zinc-blende ZnS (space group F-43m)
functional: GGA-PBE
remark: without LO-TO splitting
highest optical phonon frequency at Γ: 260 cm⁻¹
lab value: highest zone-centre phonon = 276.9 cm⁻¹ (inelastic neutron scattering at room temperature)

ZnTe (space group F-43m), +1.6% biaxial strain in the (001) plane, other dimensions held
functional: Stillinger-Weber (force field)
remark: without LO-TO splitting
highest optical phonon frequency at Γ: 272 cm⁻¹
lab value: unstrained ZnTe (zinc blende, F-43m): highest zone-centre phonon = 177 cm⁻¹ (single crystal, 300 K, off-resonance Raman)